DFT results

formula; symmetry; method; remark; isotropic shear modulus [GPa]; isotropic Young's modulus [GPa]; isotropic Poisson's ratio; elastic constant C11 [GPa]; elastic constant C12 [GPa]; elastic constant C13 [GPa]; expt.
orthorhombic PbCsBr3; -; DFT (PBE); -; 6.58; 17.5; 0.329; 26.5; 10.2; 16.0; Young's modulus 15.8 GPa
CdSb; Pbca; PBE+D3; -; 18.3; 48.5; 0.326; 67.0; 36.3; 30.2; -
β-alumina (Al11NaO17); -; HSE06+D3; -; 74.5; 195; 0.310; 358; 139; 73.2; Young's modulus 210 GPa (beta alumina, ceramic, nominal composition), Poisson's ratio 0.25 (beta alumina, ceramic, nominal composition), C11 338 GPa (beta alumina, single crystal, inelastic neutron scattering), C12 136 GPa (beta alumina, single crystal, optical interferometry)
CaRbF3; Pm-3m; r²SCAN0; -; 30.6; 77.8; 0.271; 125; 22.4; 22.4; shear modulus 27.28 GPa (cubic perovskite, 298 K, Hill average of measured single-crystal elastic constants, ultrasonic pulse), Poisson's ratio 0.27 (cubic perovskite, 298 K, Hill average of measured single-crystal elastic constants, ultrasonic pulse)
Pb2KCl5; P2_1/c; SCAN; it relaxed far from the starting structure; 12.5; 32.0; 0.285; 48.8; 19.9; 21.0; shear modulus 14.3 GPa (monoclinic, G66 component), Young's modulus 27 GPa (single crystal, E3, along axis 3, approximate)
euclase (BeAlSiO5H); -; rVV10; -; 90.8; 225; 0.241; 268; 81.3; 97.4; -
rock-salt LiCl; Fm-3m; r²SCAN+D4; -; 24.9; 60.7; 0.218; 63.8; 22.0; 22.0; shear modulus 20.04 GPa (rock salt, 300 K, Hill average of measured single-crystal constants, ultrasonic pulse), Young's modulus 47.97 GPa (NaCl structure, polycrystal, 298 K, Voigt-Reuss-Hill average of single-crystal constants, from single-crystal elastic constants), Poisson's ratio 0.245 (298 K), C11 49.27 GPa (B1, single crystal, 298 K, adiabatic), C12 22.8 GPa (single crystal, 300 K)
siderite (FeCO3); -; HSE06+D3; D3 may have made this false; 47.8; 127; 0.333; 235; 124; 83.2; "shear modulus 51 GPa (siderite, isotropic polycrystalline average), Poisson's ratio 0.32 (siderite, isotropic polycrystal average), C11 229 GPa (by Brillouin spectroscopy), C12 112 GPa (by Brillouin spectroscopy), C13 75 GPa (by Brillouin spectroscopy); FeCO3 (siderite, R-3c): Young's modulus 125 GPa (film, 298 K, average, polycrystalline corrosion scale grown on carbon steel, Vickers micro-indentation)"
CuSe3Br; Pmna; vdW-DF2; -; 8.38; 22.0; 0.314; 61.7; 11.6; 17.9; -
rock-salt YbAs; -; OFR2; -; 36.6; 92.7; 0.267; 167; 15.8; 15.8; C11 250.5 GPa (NaCl structure, single crystal, Brillouin scattering), C12 147.8 GPa (NaCl structure, single crystal, Brillouin scattering)
α-B6O; -; optB88-vdW; -; 208; 477; 0.150; 584; 121; 50.3; shear modulus 203 GPa (ceramic, 298 K, with <1% boron, extrapolated to zero porosity), Young's modulus 459 GPa (ceramic, 298 K, with <1% B2O3, extrapolated to zero porosity)
L12 Rh3Zr; -; optB86b-vdW; -; 119; 305; 0.277; 339; 172; 172; -
Cr2GeC MAX phase; P6_3/mmc; r2SCAN meta-GGA; -; 82.7; 192; 0.162; 209; 76.5; 25.5; shear modulus 80 GPa (211 MAX phase), Young's modulus 245 GPa, Poisson's ratio 0.29 (ultrasound)
cubic W2ZrO8; P2_13; r²SCAN+D4; -; 31.9; 86.4; 0.356; 155; 72.1; 72.1; C11 127.6 GPa (alpha, cubic, single crystal, 300 K, pulse-echo ultrasound), C12 75.5 GPa (0 K, resonant ultrasound)
orthorhombic Ni2Si; -; optB88-vdW; -; 53.0; 145; 0.367; 183; 152; 144; Young's modulus 160.88 GPa
2H-GaS; -; optB88-vdW; -; 21.1; 52.4; 0.243; 107; 27.9; 10.4; C11 157 GPa (β, single crystal, Brillouin scattering), C12 33.4 GPa (Brillouin scattering by Polian et al.), C13 14.3 GPa (single crystal)
LaB6; Pm-3m; HSE06+D3; -; 145; 346; 0.198; 523; 25.1; 25.1; Young's modulus 400 GPa, Poisson's ratio 0.2, C11 474 GPa (single crystal, 200 K, ultrasonic), C12 18 GPa (single crystal, 200 K, ultrasonic)
perovskite KNiF3; Pm-3m; optB88-vdW; -; 42.7; 109; 0.282; 158; 46.1; 46.1; shear modulus 45.6 GPa (cubic perovskite, 298 K, Hill average of measured single-crystal elastic constants, ultrasonic pulse), Poisson's ratio 0.273 (perovskite, 298 K, Hill average of measured single-crystal constants, ultrasonic pulse)
calcite (CaCO3); -; r²SCAN+rVV10; -; 33.6; 89.4; 0.328; 165; 70.0; 64.6; shear modulus 32 GPa (295 K, Voigt-Reuss-Hill average of measured elastic constants), Young's modulus 84.3 GPa (calcite), Poisson's ratio 0.317 (calcite, 298 K, Hill average of single-crystal stiffnesses, ultrasonic pulse), C11 148.06 GPa (calcite, single crystal, 300 K), C12 54.2 GPa (calcite, single crystal), C13 51.2 GPa (calcite, single crystal)
C15 Al2Gd; -; BEEF-vdW; -; 62.0; 147; 0.184; 166; 33.1; 33.1; C11 161 GPa, C12 34.92 GPa (4 K, measured elastic constants)
otavite (CdCO3); R-3c; rVV10; -; 33.9; 91.3; 0.346; 181; 93.7; 75.7; -
AlTa2C MAX phase; -; AM05; -; 133; 328; 0.236; 364; 123; 136; shear modulus 121 GPa (polycrystal, experiment), Young's modulus 292 GPa (polycrystal, experiment), Poisson's ratio 0.2 (211 MAX phase)
cubic BaZrO3; Pm-3m; optB86b-vdW; -; 97.8; 243; 0.245; 315; 81.0; 81.0; shear modulus 97.2 GPa (polycrystal, 96% dense, 298 K), Young's modulus 243 GPa, Poisson's ratio 0.237 (polycrystal, 96% dense, 298 K)
rutile-type NiF2; -; PBE+D3; D3 may have made this false; 39.0; 105; 0.347; 133; 108; 88.4; shear modulus 45.2 GPa (single crystal, Voigt-Reuss-Hill average of measured single-crystal constants), Poisson's ratio 0.331 (rutile, 300 K, Hill average from single-crystal elastic constants, ultrasonic pulse), C11 145 GPa (300 K, ultrasonic pulse superposition), C12 110.4 GPa (300 K, ultrasonic pulse superposition), C13 90.9 GPa (300 K, ultrasonic pulse superposition)